DFT results

crystal, symmetry, functional, average volume per atom [Å^3/atom], lab value
Au₂Al, Cmc2₁, PET-OMat-S (machine-learned potential), 17.5, -
ordered In₀.₄Ga₀.₆As₀.₆Sb₀.₄, Cm, DFT (PBEsol), 27.1, -
Pd₂In₃, P4/mbm, DFT (PBEsol), 18.9, -
Ta₈VCrC₈, P4/m, DFT (r2SCAN), 11.9, -
Nb4Mn4Ru4Al3Ga, P-43m, MACE-MPA-0 (machine-learned potential), 14.5, -
Nb₂GaB, P6₃/mmc, DFT (r2SCAN), 15.1, -
Sr2Zn2InGa5, C2, r²SCAN+SOC, 21.4, -
Ca₂HgSn, Fm3̄m, SevenNet-l3i5+D3(BJ) (machine-learned potential), 26.8, -
ordered PbS₀.₂₅Te₀.₂₅Se₀.₅, P2₁/m, PET-OMAD-S (machine-learned potential), 28.9, -
BaCuCrTe₃, P2₁/m, SevenNet-0 (machine-learned potential), 28.8, -
ordered ZrHf₂Se₀.₅S₀.₅, Amm2, hybrid DFT (HSE06), 19.6, -
FrAsSe₃, P2₁, DFT (r2SCAN), 36.2, -
β-V₂O₅, P2₁/m, HSE06+D3, 11.7, V2O5 (Pmmn): volume = 12.65 Å³/atom (diffraction)
Pd4Ge4Se3S, P1, DFT (PBEsol), 17.9, -
ordered Hg₀.₂Zn₀.₈Se₀.₂Te₀.₈, Cm, PET-MAD-S 1.6 (machine-learned potential), 28.5, -
Nb4Ag3, P6/mmm, DFT (PBEsol), 17.3, -
MoSSe, R3m, optB88-vdW, 20.0, -
ordered Sr₂InAu₃Sn₃.₅Ge₀.₅, I4̄2m, optPBE-vdW, 26.5, -
VMoSi, P6̄2m, MACE-MPA-0 (machine-learned potential), 14.2, -
La₅InSe₄, I4/m, DFT (PBEsol), 28.6, -
ordered TaVSi₂As₀.₅P₁.₅, I4mm, DFT (PBEsol), 14.2, -
TlAu₃O₆, C2/m, SevenNet-0+D3(BJ) (machine-learned potential), 14.3, -
La₃CSb, Pm3̄m, hybrid DFT (HSE06), 27.8, -
CsRb2Au3Sb2, C2/m, AM05, 34.1, -
Fe₄CoPt, P2/m, SevenNet-l3i5 (machine-learned potential), 12.3, -
TaTi₂O₆, P3̄1m, DFT (r2SCAN), 10.6, -
La₆InPb₂, P6̄2m, DFT (PBEsol), 32.6, -
Ti₃VRu₈Ni₄, I4/mmm, r²SCAN+rVV10, 12.9, -
La₂AuCu, Pmn2₁, r²SCAN+rVV10, 25.9, -
antiperovskite Sr3SnO, Pm-3m, optPBE-vdW, 27.7, -
Zn₃Al, R3̄m, DFT (r2SCAN), 14.8, -
LaAl₂Ge₂, P3̄m1, DFT (PBEsol), 21.9, volume = 22.43 Å³/atom (diffraction)